Within HSE06, rhombohedral FeInLa₂O₆ (space group No. 148) (in the La₂GaFeO₆ lattice) is found to have a theoretical energy gap of 3.30 eV.
Within TASK, triclinic In₂IClBr₄ (space group No. 1) is found to have a theoretical energy gap of 3.34 eV.
Within HSE06, ZrVRu2 (space group P4/mmm) is found to have a theoretical energy gap of 0.00 eV.
tetragonal SnCuNi₂ (space group No. 123) was studied in rVV10, where its theoretical energy gap equals 0.00 eV.
tetragonal SnPt₆Mg (space group No. 123) was studied in HSE06, where its theoretical energy gap equals 0.00 eV.
tetragonal GaAl₂InSb₄ (space group No. 82) was studied in HSE06, where its theoretical energy gap equals 1.25 eV.
Cd3Se2Te (space group Imm2) was studied in rVV10, where its theoretical energy gap equals 0.19 eV.
Within TASK, orthorhombic Au₄RbKCs₂Se₄ (space group No. 44) is found to have a theoretical energy gap of 3.12 eV.
Within PBEsol+D3(BJ), monoclinic Rb₃CsCl₈ (space group No. 8) (in the CsRb₃Br₈ lattice) is found to have a theoretical energy gap of 2.52 eV.
Within evGW0@r²SCAN, tetragonal CdSiP₂ (space group No. 122) (at 1 GPa) is found to have a theoretical energy gap of 1.91 eV. In experiments on CdSiP2 (chalcopyrite, I-42d) at ambient pressure, the band gap is 2.3 eV.
delta-TaNO ((001) in-plane biaxial strain of -1.5%) was studied in B3LYP, where its theoretical energy gap equals 2.68 eV. In the lab, unstrained TaNO (P21/c) shows a band gap of 2.5 eV.
tetragonal Zr₃GeO₈ (space group No. 121) was studied in HSE12s, where its theoretical energy gap equals 6.04 eV.
Within PBEsol, orthorhombic Ca₂Sr₂Rb₃CsAs₄ (space group No. 42) is found to have a theoretical energy gap of 1.04 eV.
hexagonal CuCN (space group No. 183) was studied in rVV10, where its theoretical energy gap equals 1.08 eV.
rhombohedral Bi₃SbSe₂Te₄ (space group No. 160) (uniaxial strain ∥ [11̄00]: +1.5%) was studied in r²SCAN+D3(BJ), where its theoretical energy gap equals 0.66 eV.
orthorhombic MoCaO₄ (space group No. 63) (in the SrMoO₄ lattice) was studied in HSE06, where its theoretical energy gap equals 5.39 eV. Experimentally, unstrained MoCaO4 (I41/a) has a band gap of 3.87 eV (powder, optical band gap).